Calculations on SrAg2C2O6 in #147 with HSE06+BSE yield a binding energy Eb of the lowest-energy direct exciton of 1.220 eV, an energy of the lowest optically active exciton of 3.503 eV and a n_BSE(589 nm) of 1.822.
With LDA+U, we obtain for Cs2RbFeF6 in #87 (treated as non-magnetic) (remark: doubtful: it includes the strain energy of another functional's geometry) a relative energy vs. the run started from ferromagnetic order of 2543 meV per Fe atom.
Calculations on Ti2Fe3Co2 in #8 with PBEsol (remark: doubtful) yield a density of states N(E) averaged over approximately EF ± 0.2 eV of 1.041 states/eV per atom, a spin polarization near the Fermi level of -25.69 % and a maximum site-projected spin moment of 2.208 μB.
Calculations on MnFe3PtNi3 in #8 with r2SCAN (remark: not the ground state; doubtful) yield a formation energy of -0.08 eV atom⁻¹.
Calculations on Mo3C in #62 with PBEsol yield a density of states N(E) averaged over approximately EF ± 0.4 eV of 0.576 states/eV per atom.
With BEEF-vdW, we obtain for C6H2B2Cl2Se4 in P-1 (-2% biaxial strain in the (001) plane) a calculated bandgap energy of 2.85 eV.
With MACE-MPA-0+D3(BJ) (machine-learned potential), we obtain for Ta4Ir5Bi5 in #82 a lowest zone-center optical phonon frequency (negative if imaginary) of 36.44 1/cm.
Calculations on HfTiMoCo in #99 with PBEsol yield a density of states N(E) averaged over approximately EF ± 0.2 eV of 0.912 states/eV per atom, an average Fermi velocity of 3.030 10⁵ m/s, a spin polarization near the Fermi level of -6.75 %, a magneto-crystalline anisotropy energy per atom (positive values indicate an easy axis) of -0.003 meV per atom, a magnetocrystalline anisotropy energy density (positive for an easy axis) of -0.035 MJ/m³ and a mL (most magnetic element) of 0.029 μB.
In experiments on unstrained Fe3Sn (D0_19, P63/mmc), the ordered moment is 2.27 μB (for Fe, 77 K). Calculations on Fe3Sn in P63/mmc (on the lattice of Fe3Ga) with r2SCAN yield a density of states N(E) averaged over approximately EF ± 0.2 eV of 0.463 states/eV per atom, a spin polarization near the Fermi level of -7.99 % and a maximum site-projected spin moment of 2.366 μB.
In the lab, unstrained TaCo2 (Fd-3m) shows a volume of 12.59 Å³/atom (diffraction). With EAM (force field), we obtain for C14 TaCo2 in #194 (biaxially strained by -1% in the (0001) plane) a volume per atom of 12.9 Å3/atom.
Calculations on Bi3NbO7 in #20 with r2SCAN yield a calculated bandgap energy of 2.32 eV.
With HSE06+D3, we obtain for LiH3NBr in P21 (on the lattice of LiH3NI) an average electron effective mass of 0.47 m₀.